Computed values

Q: What does HSE06 give for Zn2In (space group Cmcm)?
A: The average volume per atom is 18.8 A^3/atom.

Q: What does PBE0+SOC give for rhombohedral Pb₂Zn₃S₂Te₃ (space group R3m)?
A: The average volume per atom is 31.1 A^3/atom.

Q: What does PET-OMAD-S (machine-learned potential) give for tetragonal Hg₃SeTe₂ (space group I4̄m2)?
A: The average volume per atom is 32.7 A^3/atom.

Task: estimate the PET-OMAD-S (machine-learned potential) result for baddeleyite-type TiO₂ (space group P2₁/c).
Answer: average volume per atom 9.5 A^3/atom
When it is measured, the volume is 8.68 Å³/atom (diffraction).

Task: estimate the MACE-MPA-0 (machine-learned potential) result for trigonal KNaAsH (space group P3m1).
Answer: average volume per atom 25.2 A^3/atom

Q: What does r2SCAN give for TiTaAlC (space group P-6m2)?
A: The average volume per atom is 14.0 A^3/atom.

Q: What does PET-MAD-S 1.6 (machine-learned potential) give for tetragonal ordered LaRuSi₀.₇₅Ge₀.₂₅ (space group I4mm) (pressure: 1 GPa)?
A: The average volume per atom is 21.3 A^3/atom.

Q: What does MACE-MPA-0 (machine-learned potential) give for tetragonal BaCu₂O₂ (space group I4₁/amd)?
A: The average volume per atom is 16.9 A^3/atom.
In experiments on it, the volume is 16.48 Å³/atom (diffraction).

Task: estimate the PET-OMAD-S (machine-learned potential) result for hexagonal RbScO₂ (space group P6₃/mmc) (-2% uniaxial strain parallel to [11̄00]).
Answer: average volume per atom 14.2 A^3/atom
Measurements on unstrained RbScO2 (P63/mmc) find a volume of 14.63 Å³/atom (diffraction).

Task: estimate the PBEsol result for CsOsF6 (space group R-3) (-3% uniaxial strain along [1-100]) (remark: doubtful: two programs disagree under PBEsol).
Answer: average volume per atom 18.0 A^3/atom

Q: What does HSE06+D3(BJ) give for trigonal Hf₂SnS₂Se₄ (space group P3m1)?
A: The average volume per atom is 23.1 A^3/atom.

Q: What does LDA give for tetragonal Al₂CS (space group P4̄m2)?
A: The average volume per atom is 14.8 A^3/atom.

Q: What does PET-MAD-S 1.6 (machine-learned potential) give for Cs2Na2Mg4Sb3As (space group I4mm)?
A: The average volume per atom is 32.6 A^3/atom.

Q: What does r2SCAN give for MgPdAu6 (space group I4/mmm)?
A: The average volume per atom is 17.1 A^3/atom.

Task: estimate the PBEsol result for Ti6HfAl (space group P-6m2).
Answer: average volume per atom 17.2 A^3/atom

Task: estimate the LDA result for trigonal LiPd₂Au₉ (space group P3̄m1).
Answer: average volume per atom 15.8 A^3/atom